First-principles data

formula & space group & functional & shear modulus μ [GPa] & E-modulus [GPa] & lab value \\
\hline
Y2AlRh2F15 & R-3c & r²SCAN & 27 & 60 & - \\
rock salt yttrium monoxide & - & r²SCAN & 90 & 226 & - \\
AsIn$_{3}$Se$_{3}$ & Cm, No. 8 & r2SCAN+rVV10 & 17 & 43 & - \\
Cu$_{2}$HgSe$_{2}$SiTe$_{2}$ & C2, No. 5 & r2SCAN+rVV10 & 24 & 64 & - \\
K$_{3}$S$_{4}$Ta & Pnma, No. 62 & r2SCAN+rVV10 & 10 & 25 & - \\
AuBiIn$_{3}$Na & Cmcm, No. 63 & r²SCAN & 8 & 23 & - \\
O$_{14}$V$_{6}$W & P4$_{2}$/mnm, No. 136 & r²SCAN & 113 & 293 & - \\
FeO & C2/m & r²SCAN & 41 & 114 & FeO (wüstite, Fm-3m): shear modulus = 47 GPa (298 K, polycrystalline average) \\
CuMo$_{4}$O$_{16}$Rb$_{3}$Zn$_{2}$ & I$\bar{4}$2d, No. 122 & r²SCAN & 14 & 36 & - \\
Mg$_{2}$Pd$_{23}$Ti$_{3}$ & R$\bar{3}$m, No. 166 & r²SCAN & 65 & 173 & - \\
Ca2Ni3O8 & P4332 & r2SCAN+U+rVV10 & 65 & 166 & - \\
Zr2Ru3In2 & I4/mmm & r²SCAN & 71 & 184 & - \\
Br$_{3}$Cu$_{3}$I$_{3}$Tm & P$\bar{3}$1m, No. 162 & r²SCAN & 7 & 17 & - \\
antimony telluride (Sb$_{2}$Te$_{3}$) & P2$_{1}$/c, No. 14 & r2SCAN+rVV10 & 13 & 32 & Sb2Te3 (R-3m): shear modulus = 18 GPa (polycrystal, 300 K, resonant ultrasound), Young's modulus = 45 GPa (polycrystal, 300 K, resonant ultrasound) \\
AuTa$_{2}$W & P4$_{2}$/mmc, No. 131 & r²SCAN & 81 & 218 & - \\
Be2B2PN5 & C2 & r²SCAN & 256 & 592 & - \\